DFT results

Crystal	Symmetry	System	Theory	Volume [A^3/atom]	experimental value
CSi<sub>7</sub>	Cm, no. 8	-	PET-OMat-S (machine-learned potential)	17	-
aluminium antimonide (AlSb)	-	-	DFT (r2SCAN)	29	volume = 28.86 Å³/atom (diffraction)
NiCu	C2/m, no. 12	+1.2% axial strain in the [010] direction	CHGNet 0.3.0 (machine-learned potential)	11	-
Cu<sub>3</sub>Ni	I4/mmm, no. 139	-	PET-MAD-S 1.6 (machine-learned potential)	11	-